Simulation summary

Compound; Space group; Case; Theory; Remark; Result; measured
sulvanite-type copper tantalum selenide; -; +0.8% uniaxial strain along [111]; PBEsol; -; volume per atom 22.0 Å^3/atom; -
ilmenite-type SnTiO3; R-3; -; MACE-MPA-0 (machine-learned potential); -; volume per atom 16.1 Å^3/atom; -
W₃SeO₁₂; P4; -; PET-OMat-S (machine-learned potential); -; volume per atom 13.1 Å^3/atom; -
Sc4In3N7; R-3m; R-3m order with 14% unlike pairs; PBE; -; calculated lowest direct bandgap 0.991 eV; -
CuNi; Cmmm; -; PBE; -; "D(E_F) 0.788 states/eV per atom; mean Fermi speed 3.561 10⁵ m/s"; -
cubic cesium lead tribromide; Pm3̄m; +2% uniaxial strain along [110], other dimensions held; CHGNet 0.3.0 (machine-learned potential); -; "strain energy 1.097 meV per atom; stress along the uniaxial loading direction (positive for tension) 0.389 GPa"; -
wurtzite cadmium(II) selenide; -; -; PBE+D3(BJ); -; K_0 51 GPa; bulk modulus = 55 GPa
Zr₃Si₃N₈; C2; -; MACE-MPA-0 (machine-learned potential); without LO-TO splitting; top zone-centre optical mode 761 cm⁻¹; -
ZrZnK₂O₄; F4̄3m; at 3 GPa; PBE; -; "lattice parameter a 8.820 Å; mass per unit volume 2.893 g/cm³; mean nearest-neighbour distance 2.337 Å; distance from oxygen to the closest atom in its first coordination shell 1.891 Å; longest O bond length in the first coordination shell 1.928 Å; relative volume variation -4.389 %"; -
BiSbSeTe₂; Cm; -; r²SCAN+D3(BJ); -; "distance from selenium to the closest atom in its first coordination shell 2.709 Å; longest Se bond length in the first coordination shell 3.285 Å"; -
Ti₂SnCaO₆; Pmm2; -; PBEsol; -; orientationally averaged effective hole mass (harmonic average) 1.184 m0; -
ordered In₀.₂₅Ga₀.₇₅Te; P3m1; -; LDA; doubtful: the gap is so narrow that the bands may be inverted; m_e* 0.06 m0; -
molybdenum; -; -; PBE; -; "c44 102.1 GPa; polycrystalline Poisson's ratio ν (Hill average) 0.300; aggregate compressional wave velocity V_P 6.420 km s⁻¹; transverse elastic wave velocity in the polycrystal 3.431 km s⁻¹; Debye temperature (elastic) 455.1 K"; C44 = 111 GPa (single crystal, 298 K), Poisson's ratio = 0.32, longitudinal speed of sound = 6.25 km/s (polycrystal, 295 K), transverse speed of sound = 3350 m/s (298 K), Debye temperature = 460 K (bcc)
vanadium mononitride; P6̄2m; -; PBEsol; -; volume per atom 9.1 Å^3/atom; VN (Fm-3m): volume = 8.79 Å³/atom (diffraction)
V₄HfC₃; P6₃/mmc; -1% uniaxial strain along [0001]; r2SCAN; -; calculated bandgap energy 0.00 eV; -
Sn2BiTaO6; Pmm2; -; PBE; doubtful; m_e* 0.65 m0; -
ordered AgTa₀.₅Nb₀.₅O₃; R3̄; +2% uniaxial strain along [0001]; mBJ; -; m_e* 0.60 m0; -
ordered GeS₀.₅Se₀.₅; R3̄m; -; PBE; without LO-TO splitting; top zone-centre optical mode 193 cm⁻¹; -
ordered Ba₀.₅Sr₀.₅HfO₃; P4/mmm; +1.6% biaxial strain in the (001) plane, other dimensions held; vdW-DF-cx; -; calculated bandgap energy 3.47 eV; -
SnCdF₆; R3̄; -; PBE; -; "lattice parameter a 5.579 Å; lattice parameter c 14.85 Å; mass per unit volume 4.296 g/cm³; mean nearest-neighbour distance 2.037 Å"; a = 5.37, c = 14.47 Å (diffraction)
Sn₂SiC; R3m; at 6 GPa; r²SCAN+rVV10; -; "lattice parameter a 3.537 Å; lattice parameter c 20.48 Å; mass per unit volume 6.232 g/cm³; mean nearest-neighbour distance 2.112 Å; distance from silicon to the closest atom in its first coordination shell 1.799 Å; longest Si bond length in the first coordination shell 1.799 Å"; -
TiWO₄; Cmmm; +3.38% shear strain between [100] and [010]; r2SCAN; -; DOS near E_F (about ±0.2 eV) 0.579 states/eV per atom; -
Ge₂ZrNbO₆; Pmm2; -; LDA; -; calculated bandgap energy 0.00 eV; -
AuYNa₂Br₆; Fm3̄m; -; revPBE; -; volume per atom 35.4 Å^3/atom; -
ordered Mg₀.₂Zn₀.₈O; C2/m; -1% biaxial strain in the (001) plane; r2SCAN; doubtful; orientationally averaged effective hole mass (harmonic average) 0.882 m0; -
Ca5Mg4Co2; Pbam; -; PBE; -; heat of formation 0.09 eV atom⁻¹; -
zinc-blende cuprous iodide; -; -2% biaxial strain in the (111) plane; RPBE+U; -; m_e* 0.20 m0; unstrained CuI (F-43m): electron mass = 0.3 m_e (quoted handbook value)
SiGeP₂O; P2₁; +1.5% biaxial strain in the (010) plane, other dimensions held; r2SCAN; -; calculated bandgap energy 1.63 eV; -
CdLi₃; Fm3̄m; -; PW91; -; "c44 20.05 GPa; polycrystalline Poisson's ratio ν (Hill average) 0.335"; -
AgNaClBr; R3m; +1.5% biaxial strain in the (0001) plane; PBEsol; -; "lowest zone-center optical phonon frequency (negative if imaginary) 70.68 cm⁻¹; ⟨ε_∞⟩ 3.869"; -
α-Si3N4; P31c; +4.5% shear strain between [11-20] and [0001]; PBE; -; "mean nearest-neighbour distance 1.738 Å; distance from silicon to the closest atom in its first coordination shell 1.727 Å; longest Si bond length in the first coordination shell 1.768 Å"; -
NiCu₂Se₃; P6̄m2; at 1.5 GPa; PBEsol; doubtful: the smearing may have much effect on the result; maximum local spin moment 0.006 μ_B; -